First-principles data

## C2SiN4 (Pm)
PET-OMAD-S (machine-learned potential) results
remark: doubtful: the cell isn't fully relaxed
formation energy: 0.07 eV/atom

## CdZn5S6 (P3m1)
PET-OMAD-S (machine-learned potential) results
bulk modulus: 71 GPa

## CaLaAuSi3 (Amm2), (001) biaxial strain, ε = -2.25%
DFT-LDA results
density of states within about 0.4 eV of the Fermi level: 0.456 states/eV per atom
mean in-plane stress, positive in tension: -3.289 GPa

## cubic CaTiO3 (Pm-3m), started as Cmmm
DFT (PBE) results
energy relative to the Cmcm structure: 53.07 meV/atom

## Ni3Pt (Pm-3m), on the lattice of Ni3Fe
SCAN results
net magnetic moment: 0.65 μB/atom
experiment: unstrained Ni3Pt (Cu3Au type (L1_2), ordered, Pm-3m): saturation moment per atom 0.38 μB (annealed, ordered; extrapolated to 0 K)

## Al2AsP (R3m), (11-20)-plane biaxial strain: +1.5%, cell clamped out of plane
DFT (PBEsol) results
lowest optical phonon at the zone centre (negative if imaginary): 63.32 cm⁻¹
mean electronic relative permittivity: 9.029
long-wavelength refractive index (mean over directions): 3.005

## HfPbCSn (P3m1)
SevenNet-0 (machine-learned potential) results
lowest optical phonon at the zone centre (negative if imaginary): -28.47 cm⁻¹

## double perovskite Ba2CaMoO6, (001) biaxial strain, ε = -1.5%
SCAN results
mean electron effective mass: 0.89 m_e

## aluminium nitride (AlN) (Fm-3m), -1% strain applied along the [111] axis
MEAM (force field) results
remark: without LO-TO splitting
highest zone-center phonon frequency: 468 cm-1
experiment: AlN (F-43m): highest zone-centre phonon 646 cm⁻¹ (film, infrared spectroscopic ellipsometry)

## antimony sulphoiodide (SbSI) (Pnma), input geometry: Pna21, No. 33
PET-OMAD-S+D3(BJ) (machine-learned potential) results
energy relative to the Pnma structure: -0.09 meV/atom

## BaPbSn2O6 (P4/mmm), at 5 GPa
HSE06@PBE results
calculated smallest direct gap: 4.019 eV

## InAl2N3 (P6_3mc)
DFT (r2SCAN) results
remark: without LO-TO splitting
highest zone-center phonon frequency: 860 cm-1